Calculations on B2AsSb [No. 115] with GGA-PBEsol yield a calculated density of 5.764 g cm⁻³, an average nearest-neighbor distance of 2.141 Å, a unit-cell parameter a of 3.538 Å, a unit-cell parameter c of 5.025 Å and an average distance from the B site to its 4 nearest neighbors of 2.171 Å.
With SevenNet-0+D3(BJ) (machine-learned potential), we obtain for TiZr2HfO8 [No. 3] (P2 order with 25% unlike pairs) a formation energy per atom of -3.34 eV atom⁻¹.
Calculations on ThCu2Si2 [I4/mmm] with AM05 yield an electronic density of states near the Fermi level (within about 0.2 eV) of 0.280 states/eV per atom.
Calculations on Ge2SnTiO6 [No. 160] with MACE-MPA-0 (machine-learned potential) yield a formation energy per atom of -1.91 eV atom⁻¹.
Calculations on SnPbO2 [No. 99] (+0.5% uniaxial strain along [110]) with rev-vdW-DF2 (remark: doubtful) yield a hole effective mass mh* harmonically averaged over directions of 2.151 m₀.
With SevenNet-l3i5 (machine-learned potential), we obtain for calcite-type ZnCO3 an atomic volume of 9.8 Å³/atom. Experiment gives it a volume of 9.39 Å³/atom (diffraction).
Calculations on CdZnSe2 [P3m1] (+1.5% uniaxial strain along [0001], other dimensions held) with PBE+D3(BJ) yield a hole effective mass mh* harmonically averaged over directions of 0.195 m₀, an energy difference ΔE with respect to the unstrained lattice of 1.807 meV atom⁻¹ and a uniaxial stress (tension positive) of 1.391 GPa.
Calculations on an atomically thin sheet of GaInS2 (+1% biaxial strain in its plane) with GGA-PBE (remark: doubtful) yield a VBM depth below vacuum of 6.19 eV.
Calculations on TiHfC2 [No. 123] with GGA-PBE yield an electronic density of states near the Fermi level (within about 0.2 eV) of 0.149 states/eV per atom.
With r²SCAN+D4, we obtain for GaIn2Te2Se [No. 71] a calculated electronic band gap of 0.00 eV.
With PBE0@PBE, we obtain for Ta2ZnO6 [No. 12] a calculated electronic band gap of 6.50 eV. Measurements on Ta2ZnO6 (Pbcn) find a band gap of 4.36 eV.
With GGA-PBEsol, we obtain for Tl2Cs2BrCl5 [No. 107] (remark: without LO-TO splitting) a top zone-centre optical mode of 217 1/cm.